At the r2SCAN level, Y2ScZrSb2 (P-4m2) shows a volume of 25.6 Å³/atom.
At the r2SCAN level, Ag$_2$AlIO$_6$ (Fm$\bar{3}$m) shows a volume of 10.9 Å³/atom.
At the r2SCAN level, K$_3$Na$_3$(NO$_2$)Br$_5$ (P1) shows a volume of 26.4 Å³/atom.
According to r2SCAN+rVV10, Rb$_3$BiBr$_6$ (P4$_2$/m) has a volume of 35.4 Å³/atom.
At the optB86b-vdW level, BiTa$_3$H$_2$S$_6$ (C2/m) (no spin) shows a volume of 18.0 Å³/atom.
At the r2SCAN+rVV10 level, BiInTeSe$_2$ (R3m) shows a volume of 29.0 Å³/atom.
At the r2SCAN level, Na$_2$MgSnS$_4$ (I$\bar{4}$2m) shows a volume of 25.9 Å³/atom.
According to r2SCAN+rVV10, Pt$_2$Ga$_3$Al (Pn$\bar{3}$m) has a volume of 17.2 Å³/atom.
According to r2SCAN, Li$_4$CaSb$_2$ (P6$_3$/mmc) has a volume of 22.1 Å³/atom.
At the r2SCAN level, BaGeN$_2$ (Cmce) shows a volume of 16.6 Å³/atom.
According to r2SCAN+rVV10, CsHgBi (Cmcm) has a volume of 45.1 Å³/atom.
According to r2SCAN, Cs$_2$PbF$_4$ (Pbcn) has a volume of 24.7 Å³/atom.
At the r2SCAN level, Os$_2$VGa (Fm$\bar{3}$m) shows a volume of 13.6 Å³/atom.
At the LDA level, rubidium metaborate (RbBO$_2$) (Fd$\bar{3}$m) shows a volume of 10.3 Å³/atom. Experimentally, RbBO2 (R-3c) has a volume of 16.12 Å³/atom (293 K, diffraction).
At the HSE06 level, YSnSbO$_6$ (Pna2$_1$) shows a volume of 12.3 Å³/atom.
According to r2SCAN+rVV10, rock-salt scandium arsenide (Fm$\bar{3}$m) has a volume of 20.3 Å³/atom. As measured, it has a volume of 20.39 Å³/atom (diffraction).